DFT results

| Formula | Symmetry | System | Functional | Modulus of rigidity [GPa] | Tensile modulus [GPa] | measured |
|---|---|---|---|---|---|---|
| Pd$_2$B | Pnnm, orthorhombic | - | r2SCAN | 49 | 136 | - |
| CdAs$_2$ | Pna2$_1$, orthorhombic | - | r2SCAN | 22 | 59 | - |
| CsPb$_2$F$_6$ | Fm$\bar{3}$m, cubic | - | r2SCAN+rVV10 | 22 | 57 | - |
| Sn$_3$As$_4$ | R$\bar{3}$m, rhombohedral | - | PBEsol | 33 | 84 | - |
| Hg3Mo8Se16 | R3m | - | r2SCAN+rVV10 | 23 | 59 | - |
| PaTa$_2$B$_3$O$_{12}$ | C2/c, monoclinic | - | r2SCAN | 132 | 339 | - |
| MoRe$_2$Os | Pmm2, orthorhombic | - | r2SCAN | 152 | 399 | - |
| NbZn$_2$Ga | Cmcm, orthorhombic | - | r2SCAN | 68 | 173 | - |
| Cs$_3$TaTe$_4$ | Pnma, orthorhombic | - | r2SCAN+rVV10 | 6 | 15 | - |
| Ba$_3$BiO | Pm$\bar{3}$m, cubic | - | r2SCAN+rVV10 | 24 | 62 | - |
| La$_3$AgIn$_2$Se$_8$ | I$\bar{4}$2d, tetragonal | - | r2SCAN | 18 | 47 | - |
| Ho$_2$Te$_3$ | Fddd, orthorhombic | - | r2SCAN+rVV10 | 25 | 61 | - |
| Tl$_4$WO$_5$ | P1, triclinic | spin polarization neglected | r2SCAN+rVV10 | 7.8 | 20.5 | - |
| antipolar orthorhombic HfO$_2$ | - | - | r2SCAN | 124 | 317 | HfO2 (P21/c): shear modulus = 109.2 GPa (powder, sonic resonance at room temperature); HfO2 (monoclinic, P21/c): Young's modulus = 240 GPa (298 K) |
| CaZnGaSi$_5$As$_2$ | P$\bar{3}$m1, trigonal | - | r2SCAN | 56 | 135 | - |
| CaMgN | C2/m | - | r2SCAN | 24 | 61 | - |
| Li6Al2Si | P-3m1 | - | PBEsol | 33 | 77 | - |
| Na2Mg2N | R-3m | - | r2SCAN | 14 | 37 | - |
| Cs$_2$Cd$_5$SnSe$_8$ | C2/c, monoclinic | - | r2SCAN+rVV10 | 10 | 27 | - |
| BaBi$_7$O | P$\bar{3}$m1, trigonal | - | r2SCAN | 10 | 28 | - |
| Cs2TiSnMo2O8(AsO4)2 | P-1 | - | r2SCAN | 18 | 41 | - |
| Ca3N2 | Pbca | - | r2SCAN | 42 | 106 | - |
| Ca2Al3Zr14N19 | P3m1 | - | r2SCAN | 155 | 380 | - |
| Hf$_2$CCl$_2$ | P$\bar{3}$m1, trigonal | - | r2SCAN+D4 | 30 | 75 | - |